La₆Ga₁₁NbO₂₈ [C2] by r²SCAN + SOC -> r2SCAN gap with the coupling 3.91 eV; vs measured: La3Ga5.5Nb0.5O14 (Ca3Ga2Ge4O14 type, trigonal (also called orthorhombic in the paper), P321): band gap = 3.95 eV (powder, 300 K, UV-vis absorption)
K2B12F12·4H2O [P-1] by r²SCAN + SOC -> r2SCAN gap with the coupling 3.11 eV
C₁₇H₁₈O₄ [Cc] by r²SCAN + SOC -> r2SCAN gap with the coupling 2.69 eV
C₁₀H₆Br₄Cl₂HgN₂ [P-4b2] by r²SCAN + SOC -> r2SCAN gap with the coupling 3.19 eV
TlOH [P2₁] by r²SCAN + SOC -> r2SCAN gap with the coupling 1.41 eV
KLu5S8 [C2/m] by r²SCAN + SOC -> r2SCAN gap with the coupling 2.35 eV
Ba2ZrTiN4 [P4mm] by r²SCAN + SOC -> r2SCAN gap with the coupling 1.14 eV
RbCdAsF₆ [P312] by r²SCAN + SOC -> r2SCAN gap with the coupling 4.59 eV
SrZnOSe [Cmc21] by r²SCAN + SOC -> r2SCAN gap with the coupling 2.58 eV
C10H4F2 [P21/c] by r²SCAN + SOC -> r2SCAN gap with the coupling 2.97 eV
Cs₂Rb₂ZnAs₂ [R-3m] by r²SCAN + SOC -> r2SCAN gap with the coupling 0.99 eV
C₂₄H₃₂O₅ [P1] by r²SCAN + SOC -> r2SCAN gap with the coupling 3.61 eV
Cs₂K₂ZnSb₂ [R-3m] by r²SCAN + SOC -> r2SCAN gap with the coupling 1.15 eV
Rb₂SiSe₃ [C2/m] by r²SCAN + SOC -> r2SCAN gap with the coupling 2.38 eV
C₃₄H₁₈O₂₀Sr₅ [P-1] by r²SCAN + SOC -> r2SCAN gap with the coupling 3.80 eV
Hf₂(PO₄)₂(SeO₄) [Cc] by r²SCAN + SOC -> r2SCAN gap with the coupling 4.25 eV